PbThO4 [No. 13]
functional: HSE06+D3
computed bandgap energy: 3.09 eV

CaIn [I4/mmm]
functional: r²SCAN
average vacancy-set energy: 1.07 eV

Bi2SeS2 [No. 62]
functional: r2SCAN+D4
average surface energy γ_avg of the Wulff particle: 0.35 J/m²
percentage of total facet area from the dominant form in the equilibrium morphology: 38 %
ECS flatness: 1.39
elongation of the equilibrium crystal shape: 1.29
equilibrium morphology sphericity: 0.86
energy of formation of a 5 nm nanocrystal: -0.357 eV per atom

TiAl2Ge [No. 131], (001) surface plane
functional: r²SCAN
γ_surf: 1.40 J/m²

NaIn2Ga [No. 62]
functional: r2SCAN+rVV10
calculated density: 5.66 g cm⁻³
energy relative to the most stable decomposition products: 21 meV per atom
cohesive energy per atom: 2.53 eV per atom
N(E_F): 0.33 per eV per atom

silver oxide (Ag2O) [No. 72]
functional: HSE06
computed bandgap energy: 0.91 eV
experiment: Ag2O (Pn-3m): band gap = 1.34 eV (powder, UV-Vis diffuse reflectance)

ZnGa5HfN7 [No. 1], (-321) surface plane
functional: r²SCAN
γ_surf: 1.87 J/m²

copper(I) vanadate (Cu3VO4) [No. 121], compare: mixture
functional: LDA against the same mixture relaxed again
LDA decomposition energy (compound minus competing-phase mixture): 3 meV per atom

KAcN2H2 [R-3m]
functional: DD-r2SCANH with spin-orbit coupling
lowest direct band-to-band transition energy minus band gap in DD-r2SCANH: 0.10 eV

PtTlPb [No. 127], (210) surface plane
functional: r2SCAN+rVV10
γ_surf: 0.74 J/m²

Ba2HfNbC2ON [No. 51]
functional: r²SCAN
calculated density: 7.03 g cm⁻³
energy relative to the most stable decomposition products: 96 meV per atom
cohesive energy per atom: 6.27 eV per atom
N(E_F): 0.07 per eV per atom

NaSrSn3GeAs4 [No. 160]
functional: r2SCAN+rVV10
calculated density: 5.47 g cm⁻³
energy relative to the most stable decomposition products: 41 meV per atom
cohesive energy per atom: 3.42 eV per atom
N(E_F): 0.15 per eV per atom